Simulation summary

Formula  Method  Remark  top zone-centre optical mode [cm^-1]  lab value
scheelite WCaO₄  r²SCAN  without LO-TO splitting  925  highest zone-centre phonon = 910 cm⁻¹ (spontaneous Raman)